Simulation summary

Q: What does PBEsol give for GaInN2 in P4/mmm?
A: The formation energy is 0.12 eV/atom.

Q: What does PBEsol give for CuAgSe in Cmcm (20 GPa)?
A: The density is 9.832 g/cm^3, the average nearest-neighbour interatomic distance is 2.537 angstrom, the shortest Cu–neighbor distance in the first coordination shell is 2.450 angstrom, the distance from copper to the furthest atom in its first coordination sphere is 2.451 angstrom and the relative volume variation is -26.72 %.
In the lab, CuAgSe (eucairite) at ambient pressure shows a density of 7.7 g/cm³.

Q: What does MS2 give for delta-TiN?
A: The atomic volume is 9.5 Å^3/atom.
Experimentally, TiN (Fm-3m) has a volume of 9.49 Å³/atom (diffraction).

Task: estimate the PET-OMAD-S+D3(BJ) (machine-learned potential) result for AlSc6N7 in R-3m.
Answer: formation energy -2.10 eV/atom

Task: estimate the r2SCAN+D3(BJ) result for InN in P-6m2 (P-6m2 symmetry prior to optimization).
Answer: calculated band gap 0.00 eV
In experiments on InN (phase not stated), the band gap is 0.7 eV (typical value).

Q: What does PBE give for a sheet of Ge4S5Te2Se?
A: The average nearest-neighbour interatomic distance is 2.490 angstrom, the thickness excluding van der Waals radii is 3.463 angstrom, the length of lattice vector a is 3.492 angstrom, the unit-cell edge length b is 12.56 angstrom and the mean bond length between the Ge site and its 6 nearest neighbours is 2.561 angstrom.

Task: estimate the HSE06 result for RbNaLi2Cl6 in Pmm2 (at 4.5 GPa).
Answer: calculated band gap 0.00 eV

Q: What does PBE give for Cu2SeTe in P-6m2 (uniaxial strain ∥ [0001]: +1.6%)?
A: The atomic volume is 19.1 Å^3/atom.